{"formula": "HfAgInSn", "sg": "Pmmm, no. 47", "xc": "DFT (PBEsol)", "heat of formation [eV/atom]": -0.2}
{"formula": "SrAgZn2In", "sg": "Imm2, no. 44", "xc": "r2SCAN+SOC", "density of states within about 0.2 eV of the Fermi energy [states/eV per atom]": 0.490}
{"formula": "Ta2V3N5", "sg": "P-6m2, no. 187", "xc": "r2SCAN meta-GGA", "mass per unit volume [g cm⁻³]": 10.23, "average nearest-neighbor distance [Å]": 2.111, "lattice parameter along the a axis [Å]": 2.831, "c lattice constant [Å]": 13.67, "mean bond length between the V site and its 6 nearest neighbours [Å]": 2.091}
{"formula": "Li2HgSiSe2Te2", "sg": "Fmm2, no. 42", "xc": "r2SCAN meta-GGA", "calculated smallest direct gap [eV]": 0.864}
{"formula": "orthorhombic cadmium diphosphide", "case": "-1% [010] uniaxial strain", "xc": "r2SCAN meta-GGA", "lattice parameter along the a axis [Å]": 9.964, "length of lattice vector b [Å]": 5.378, "c lattice constant [Å]": 5.219, "mass per unit volume [g cm⁻³]": 4.141, "average nearest-neighbor distance [Å]": 2.298, "minimum first-shell coordination distance d_min of Cd [Å]": 2.551, "experimental value": "CdP2 (Pna21): a = 9.9, b = 5.408, c = 5.171 Å (diffraction, on the paper's own axes); unstrained CdP2 (α, Pna21): density 4.19 g/cm³ (single crystal, directly measured density)"}
{"formula": "InAl3P4", "sg": "P-4m2, no. 115", "case": "at 0.5 GPa", "xc": "PBE0-1/3", "calculated smallest direct gap [eV]": 3.385}
{"formula": "MgCd4Hg3S8", "sg": "P3m1, no. 156", "xc": "HISS", "calculated energy band gap [eV]": 1.7}
{"formula": "33R-silicon carbide", "case": "(0001) in-plane biaxial strain of +1.5%", "xc": "PET-OMat-S (machine-learned potential)", "elastic strain energy [meV atom⁻¹]": 8.059, "⟨σ_∥⟩ (tension positive) [GPa]": 7.972}
{"formula": "Zn5S2Se2Te", "sg": "Imm2, no. 44", "xc": "Stillinger-Weber (force field)", "remark": "without LO-TO splitting", "highest phonon wavenumber at q = 0 (without LO–TO splitting) [cm⁻¹]": 433}
{"formula": "Sc5Co4Cu", "sg": "P4/mmm, no. 123", "xc": "r2SCAN meta-GGA", "remark": "doubtful: the cells may be in different spin or electronic states, so their differences needn't come from the stated change", "average nearest-neighbor distance [Å]": 2.693, "lattice parameter along the a axis [Å]": 3.086}
{"formula": "Zn2VN3", "sg": "Cmc21", "xc": "r2SCAN meta-GGA", "mass per unit volume [g cm⁻³]": 5.403, "average nearest-neighbor distance [Å]": 1.864, "lattice parameter along the a axis [Å]": 9.475, "length of lattice vector b [Å]": 5.555, "c lattice constant [Å]": 5.225, "mean bond length between the V site and its 4 nearest neighbours [Å]": 1.818}
{"formula": "ScZrTi2Bi2", "sg": "I4mm, no. 107", "xc": "TM", "density of states within about 0.2 eV of the Fermi energy [states/eV per atom]": 0.814}
{"formula": "Cs4PdPtH4", "sg": "Cmmm, no. 65", "xc": "DFT (PBEsol)", "bulk modulus B [GPa]": 15}
{"formula": "W2IrNi", "sg": "Pmm2, no. 25", "case": "+3% [100] uniaxial strain", "xc": "r2SCAN meta-GGA", "volume [Å3/atom]": 14}
{"formula": "Ru7Al2", "sg": "P-3m1", "case": "on the lattice of Fe7Al2", "xc": "HSE03", "density of states within about 0.2 eV of the Fermi energy [states/eV per atom]": 0.482, "spin polarization near E_F [%]": 9.60, "maximum local spin moment [μB]": 1.908}
{"formula": "CdPbO3", "sg": "R-3, no. 148", "xc": "PBE0", "calculated smallest direct gap [eV]": 1.808}
{"formula": "Mg3Hg3Se5Te", "sg": "P3m1, no. 156", "case": "at the lattice parameters of Cd3Hg3Se5Te", "xc": "r2SCAN meta-GGA", "average nearest-neighbor distance [Å]": 2.670, "mean bond length between the Mg site and its 4 nearest neighbours [Å]": 2.665}
{"formula": "FrLiHgS2", "sg": "I-4m2, no. 119", "case": "+0.75% [110]/[001] shear strain", "xc": "HSE06 hybrid DFT", "calculated energy band gap [eV]": 2.1}
{"formula": "Heusler TiCo2Si", "xc": "PBEsol+DMFT", "largest persistent d-electron local moment in the paramagnet [μB]": 0.450, "largest instantaneous d-shell magnetic moment [μB]": 1.423, "mass enhancement m*/m": 1.800}
{"formula": "LaTaNbAu2", "sg": "I-4m2, no. 119", "xc": "PET-OMAD-S (machine-learned potential)", "softest optical mode frequency at q = 0 (negative if unstable) [cm⁻¹]": 40.25}
{"formula": "InZnGaAl2", "sg": "I4mm, no. 107", "xc": "DFT-LDA", "density of states within about 0.2 eV of the Fermi energy [states/eV per atom]": 0.356}
{"formula": "BaSi2", "sg": "P6/mmm", "xc": "r2SCAN meta-GGA", "remark": "without LO-TO splitting", "highest phonon wavenumber at q = 0 (without LO–TO splitting) [cm⁻¹]": 431, "experimental value": "BaSi2 (orthorhombic, Pnma): highest zone-centre phonon 486 cm⁻¹ (film, Raman microscopy)"}
{"formula": "CsNO3 (cesium nitrate)", "sg": "Pmmn, no. 59", "case": "(100) in-plane biaxial strain of +2%", "xc": "r2SCAN meta-GGA", "elastic strain energy [meV atom⁻¹]": 2.055, "⟨σ_∥⟩ (tension positive) [GPa]": 0.886}
{"formula": "Ga", "sg": "R-3m", "case": "at 3 GPa", "xc": "PET-OMat-S (machine-learned potential)", "volume [Å3/atom]": 22, "experimental value": "Ga (Cmcm) at ambient pressure: volume 18.63 Å³/atom (220 K, diffraction)"}
{"formula": "Be3ZnSeTe3", "sg": "R3m, no. 160", "xc": "r2SCAN meta-GGA", "lattice parameter along the a axis [Å]": 4.003, "c lattice constant [Å]": 39.31, "mass per unit volume [g cm⁻³]": 5.060, "average nearest-neighbor distance [Å]": 2.398}
{"formula": "Ga4AlN4As", "sg": "I-4m2, no. 119", "case": "at 10 GPa", "xc": "r2SCAN meta-GGA", "density of states within about 0.2 eV of the Fermi energy [states/eV per atom]": 0.064}
{"formula": "CoPd7", "sg": "Fm-3m, no. 225", "xc": "HSE06 hybrid DFT", "maximum local spin moment [μB]": 2.586, "polycrystalline Poisson's ratio ν (Hill average)": 0.337, "polycrystalline longitudinal sound velocity [km/s]": 4.709, "transverse sound velocity v_t of the polycrystalline aggregate [km/s]": 2.333, "Θ_D (elastic) [K]": 317.7}
{"formula": "VTiSiC3", "sg": "P3m1, no. 156", "case": "+2.4% [11-20]/[1-100] shear strain", "xc": "vdW-DF3-opt1", "density of states within about 0.2 eV of the Fermi energy [states/eV per atom]": 0.435}
{"formula": "cubic MnZrF6", "sg": "Fm-3m", "case": "+1% biaxial strain in the (001) plane, other dimensions held", "xc": "r2SCAN meta-GGA", "maximum local spin moment [μB]": 4.446, "elastic strain energy [meV atom⁻¹]": 2.125, "⟨σ_∥⟩ (tension positive) [GPa]": 1.886}
{"formula": "BaNi3", "sg": "R-3m", "xc": "DFT-LDA", "volume [Å3/atom]": 18}
{"formula": "BaAg2GaGe", "sg": "I4mm, no. 107", "xc": "r2SCAN+SOC", "density of states within about 0.2 eV of the Fermi energy [states/eV per atom]": 0.380}
{"formula": "MgAuAl", "sg": "Cmcm, no. 63", "xc": "DFT-LDA", "density of states within about 0.2 eV of the Fermi energy [states/eV per atom]": 0.291}